Simulation summary

Formula & Space group & System & Functional & Remark & Result & measured \\
\hline
wurtzite BeSe & P6$_3$mc, No. 186 & - & HSE06@PBE & - & theoretical E$_{gap}$ 4.17 eV & BeSe (adamantine, F-43m): band gap = 4.3 eV (300 K) \\
InScAl$_2$O$_6$ & P2$_1$/c, No. 14 & (001) in-plane biaxial strain of -1% & GGA-PBE & without LO-TO splitting & highest phonon wavenumber at q = 0 (without LO–TO splitting) 776 cm-1 & - \\
SnHfO4 & Cmmm & - & GGA-PBE & - & V/N 12.7 Å³ per atom & - \\
C14 HfFe2 & P63/mmc & at 15 GPa & r²SCAN & - & magnetic moment per atom 1.13 Bohr magnetons per atom & HfFe2 (MgCu2 type, Fd-3m) at ambient pressure: saturation moment per atom = 0.973 μB \\
Nb$_3$WSi$_8$ & Immm, No. 71 & - & MACE-MPA-0 (machine-learned potential) & without LO-TO splitting & highest phonon wavenumber at q = 0 (without LO–TO splitting) 376 cm-1 & - \\
Sr2MnGa3O8 & P21 & - & PBE+U & - & unit-cell edge length a 5.508 angstrom; lattice constant b 9.035 angstrom; c 8.426 angstrom; conventional-cell β 93.00 ° & - \\
Nb$_4$VC$_2$N$_3$ & Cm, No. 8 & (001) in-plane biaxial strain of -3% & GGA-PBEsol & - & V/N 10.0 Å³ per atom & - \\
In$_5$AlPSb$_5$ & Cm, No. 8 & [100] axis strained uniaxially by +1% & GGA-PBE & - & V/N 34.0 Å³ per atom & - \\
Mg$_{14}$GaSb & P$\bar{6}$m2, No. 187 & - & GGA-PBE & doubtful: the k-mesh, or the interpolation on it, may be too coarse & mean nearest-neighbour (NN) spacing 3.107 angstrom; unit-cell edge length a 6.395 angstrom; c 10.15 angstrom & - \\
AuAg7 & Pmm2 & - & MACE-MPA-0 (machine-learned potential) & - & frequency of the lowest Γ-point optical mode (negative values denote imaginary frequencies) 42.89 cm-1 & - \\
LiScO$_2$ & P4$_1$2$_1$2, No. 92 & - & GGA-PBEsol & - & static relative permittivity 7.6 & - \\
Sn$_3$SiC$_4$ & P$\bar{4}$3m, No. 215 & (001) in-plane biaxial strain of +2.4% & HSE & - & theoretical smallest valence-to-conduction band gap at the same k-point 2.217 eV & - \\
Mn$_3$NiN & Pm$\bar{3}$m, No. 221 & [001] axis strained uniaxially by -1.5% & SevenNet-l3i5 (machine-learned potential) & - & V/N 11.3 Å³ per atom & unstrained Mn3NiN (Pm-3m): volume = 11.74 Å³/atom (diffraction) \\
PdNi & R$\bar{3}$m, No. 166 & initial space group R$\bar{3}$m & r²SCAN & doubtful: it includes the strain energy of another functional's geometry & formation enthalpy 0.05 eV/atom & - \\
AlB$_5$N$_6$ & R32, No. 155 & (0001) in-plane biaxial strain of -2% & PBE+D3(BJ) & - & strain perpendicular to the (0001) plane -0.035 % & - \\
WMo$_3$Ir$_2$Pt$_2$ & Pmm2, No. 25 & [010] axis strained uniaxially by +2.4% & GGA-PBEsol & - & density of states within about 0.2 eV of the Fermi energy 0.552 states/eV per atom; E$_{strain}$ 12.43 meV per atom; uniaxial stress (+ tensile, − compressive) 10.70 GPa & - \\